Computed values

Within r2SCAN, RuSi2 (Cmce, no. 64) is found to have a crystal elongation from the Wulff construction of 1.056, a flatness of the Wulff polyhedron of 1.04, a surface area fraction of the dominant form on the equilibrium crystal shape of 42 %, a surface energy weighted by Wulff facet area fractions of 1.72 J/m², a formation energy of a 5 nm nanoparticle of -0.367 eV atom⁻¹ and a sphericity Ψ of the equilibrium particle shape of 0.90.
V5AlC2 (Immm, no. 71) was studied in r2SCAN, where its bulk modulus K equals 224 GPa.
Within rev-vdW-DF2, Nb5S2 (I4/mmm, no. 139) is found to have a formation enthalpy of -0.6 eV atom⁻¹.
Cu16Zn8Sn7WS32 (I-4, no. 82) was studied in r2SCAN, where its formation enthalpy equals -0.6 eV atom⁻¹.
Within r²SCAN+rVV10, the (114) surface of CaPd2P2 (I4/mmm) is found to have an E_vac − E_F of 3.8 eV.
Fe7Si4O16 (P-1, no. 2) was studied in r²SCAN+U, where its crystallographic density D_x equals 4.21 g/cm^3, its formation energy ΔE_cp relative to the most competing phases equals 43 meV atom⁻¹ and its DOS at E_F equals 0.31 per eV per atom.
Within r2SCAN, Sc2BiSe (P63/mmc) is found to have a V/N of 24 Å³ per atom.
a Co2Al5(21-30) slab (P63/mmc, no. 194) (treated as non-magnetic) was studied in r2SCAN, where its surface formation energy equals 1.8 J/m².
Within r²SCAN+U, MnVO3 (P-1) (element: O, face: (1 0 -1)) is found to have an energy to create one oxygen vacancy on a crystal facet of 3.85 eV.
CaBi4Te7 (P-3m1) was studied in optB86b-vdW, where its crystallographic density D_x equals 7.13 g/cm^3.
a KTa2Te4(1 0 0) slab (C2/m, no. 12) was studied in r2SCAN, where its surface formation energy equals 0.2 J/m².
Within r²SCAN+D4, tsumoite (BiTe) is found to have a crystallographic density D_x of 7.91 g/cm^3, a formation energy ΔE_cp relative to the most competing phases of 3 meV atom⁻¹ and a DOS at E_F of 0.02 per eV per atom. Experiment gives it a density of 8.16 g/cm³ (tsumoite, measured specific gravity).
Within r²SCAN+rVV10, Sc3MgAl (Cmcm) is found to have a V/N of 22 Å³ per atom.
chalcopyrite MgGeAs2 was studied in r²SCAN+rVV10, where its crystal elongation from the Wulff construction equals 1, its flatness of the Wulff polyhedron equals 1.03, its surface area fraction of the dominant form on the equilibrium crystal shape equals 45 %, its surface energy weighted by Wulff facet area fractions equals 0.82 J/m², its formation energy of a 5 nm nanoparticle equals -0.187 eV atom⁻¹ and its sphericity Ψ of the equilibrium particle shape equals 0.94.
A neutral Te vacancy in InGeTe (R-3m) was studied in r2SCAN, where its total magnetic moment change ΔM upon vacancy formation equals 0.00 Bohr magnetons.
The (10-14) surface of HfZrN2 (R-3m) was studied in the study of adsorption in HSE06+D4 (starting from r²SCAN's structures), where its E_ads(H) from HSE06+D4 equals -0.42 eV.
Within HSE06, Dy3Sb5O12 (I-43m, no. 217) (remark: 4f levels left out) is found to have a theoretical minimum vertical gap between the valence and conduction bands of 4.26 eV.
MnP-type NiSi was studied in r2SCAN, where its bulk modulus K equals 181 GPa. Measurements on it find a bulk modulus of 165 GPa (powder, 300 K, synchrotron X-ray diffraction in a diamond anvil cell).
Co3Ge4 (C2/m) was studied in r2SCAN, where its formation enthalpy equals 0.0 eV atom⁻¹.
Within r2SCAN, Si2Te (Pmmn) (elements: metals) is found to have an energy cost of the most favourable interchange of two atoms of different species of 1.87 eV.
orthorhombic CaMoO3 was studied in r²SCAN+U+rVV10, where its formation enthalpy equals -2.6 eV atom⁻¹. Experiment gives it a formation enthalpy of -299.4 kcal/mol (298 K).
Within r2SCAN, a neutral vacancy on the nitrogen sublattice (V_{N}) in Zr8C2N (C2/m, no. 12) is found to have a total magnetic moment change ΔM upon vacancy formation of 0.00 Bohr magnetons.
Within the study of a defect (r²SCAN, against HSE06's band edges), interstitial H in Cs3ReN3 (P21/c) is found to have a defect formation energy for a midgap Fermi level, minimized over the allowed atomic chemical potentials of 1.00 eV and a formation energy of H_i⁺ at the VBM of 0.07 eV.
an A15 Nb3Sb(1 0 0) slab was studied in the study of adsorption in HSE06 (starting from r²SCAN's structures), where its E_ad of S using HSE06 equals -3.09 eV.
a Sc4S(01-15) slab (R-3m, no. 166) was studied in r²SCAN+rVV10, where its E_vac − E_F equals 3.7 eV.
CsAuI2Cl (I4/mmm, no. 139) was studied in HSE06, where its theoretical minimum vertical gap between the valence and conduction bands equals 0.85 eV and its theoretical band gap with SOC equals 0.74 eV.
Cd4SiS6 (Cc, no. 9) was studied in r²SCAN+rVV10, where its V/N equals 23 Å³ per atom. As measured, it has a volume of 22.78 Å³/atom (diffraction).
Within r2SCAN, an In3CrO6(21-34) slab (R-3, no. 148) (remark: on (21−34), next to In and O) is found to have a r²SCAN barrier height ΔE‡ for dissociating adsorbed H2 of 0.51 eV, a r2SCAN H2(g) dissociative chemisorption barrier of 0.336 eV and a DFT-r2SCAN transition-state energy for bond cleavage in H2 of 0.34 eV.
Within r2SCAN, a Cr2B(3 3 2) slab (I4/mcm, no. 140) (treated as non-magnetic) is found to have a surface formation energy of 3.8 J/m².
harmunite (CaFe2O4) was studied in r2SCAN, where its shear modulus of elasticity equals 92 GPa and its elastic modulus (E) equals 235 GPa.
Within r²SCAN+U, monoclinic WO2 is found to have a V/N of 11 Å³ per atom. Experiment gives it a volume of 11.09 Å³/atom (diffraction).
CrAl15Sb12As4 (R3m, no. 160) was studied in r²SCAN+rVV10, where its average sound velocity v_m equals 2.80 km s⁻¹, its maximum sound velocity over all directions equals 5.30 km s⁻¹, its minimum acoustic velocity v_min over all propagation directions equals 1.94 km s⁻¹, its characteristic acoustic impedance of the polycrystalline material equals 20.1 MRayl and its amorphous limit of the lattice thermal conductivity at room temperature from the Cahill model equals 0.57 W/m-K.